DFT results

Crystal; Space group; experiment; Method; Remark; Result
cubic perovskite potassium magnesium fluoride; -; highest zone-centre phonon = 457 cm⁻¹ (at room temperature, by far-infrared reflectivity, on a single crystal); r²SCAN+rVV10; without LO-TO splitting; highest phonon wavenumber at q = 0 (without LO–TO splitting) 491 cm-1
Ge3PO4Cl3; R3; -; r²SCAN+rVV10; -; net spin moment 0.0 μB per atom
TiPN3; Pmc2_1; -; r²SCAN; -; "hydrostatic charge constant (d_h) 2.0 pC/N; minimum principal piezoelectric strain coefficient for a field along the polar axis -4.0 pC/N; maximum shear-mode piezoelectric charge coefficient 22.2 pC/N; max. thickness-shear k² 8.8 %"
Cr2NiSe2S2; C2/m; -; r²SCAN; -; "largest principal effective mass of holes 1.35 m₀; energy separation to the next band at the valence band maximum 0.11 eV; minimum energy separation to the next conduction band for states near the CBM 0.11 eV; minimum VB1–VB2 splitting over states near the VBM 0.05 eV"